DFT results

- rhombohedral Al5 As4 In2 P3 (R3m), at p = 2 GPa: DFT-r2SCAN cell parameter a 4.001 angstrom, c-axis length 68.83 angstrom, ρ 3.953 g/cm³, ⟨dNN⟩ 2.426 angstrom, shortest bond length from Al to its first coordination sphere 2.338 angstrom, maximum first-shell bond length around aluminum 2.447 angstrom
- tetragonal Pt2 Sn1 U2 (P4/mbm): DFT-PBEsol cell parameter a 7.625 angstrom, c-axis length 3.645 angstrom, ρ 15.44 g/cm³, ⟨dNN⟩ 2.842 angstrom, shortest bond length from U to its first coordination sphere 2.806 angstrom, maximum first-shell bond length around uranium 2.952 angstrom
- Sn3Si2 (R3m), +1.6% uniaxial strain along [11-20], other dimensions held: DFT-r2SCAN strain energy 2.163 meV atom⁻¹, uniaxial stress (tension positive) 1.606 GPa
- SiGe4 (R-3m), -1% biaxial strain in the (11-20) plane: DFT-HSE06 mean atomic volume 21.9 Å^3/atom
- monoclinic ordered Cs0.5K0.5ZnSb0.75P0.25 (Cm), uniaxial strain ε = +1.6% along [001]: DFT-PBEsol strain energy 1.694 meV atom⁻¹, uniaxial stress (tension positive) 1.120 GPa
- orthorhombic C6H10N2O4 (Ibam), at p = 2 GPa: r²SCAN+D3(BJ) mean atomic volume 7.3 Å^3/atom [experimental value: C6H10N2O4 (Ibam) at ambient pressure: volume = 8.17 Å³/atom (293 K, diffraction)]
- tetragonal Ge2 Mn1 (P4/mmm), collinear AFM, moments changing sign from one (001) plane to the next: DFT-r2SCAN N(E) within ~0.4 eV of EF 0.445 states/eV per atom, maximum spin magnetic moment on a single atom 3.193 Bohr magnetons, energy referenced to the solution from a ferromagnetic initial guess 14.47 meV per Mn atom
- MnS2 (P63mc), spins up-down-up-down: r²SCAN+SOC net spin moment 0.00 μ_B/atom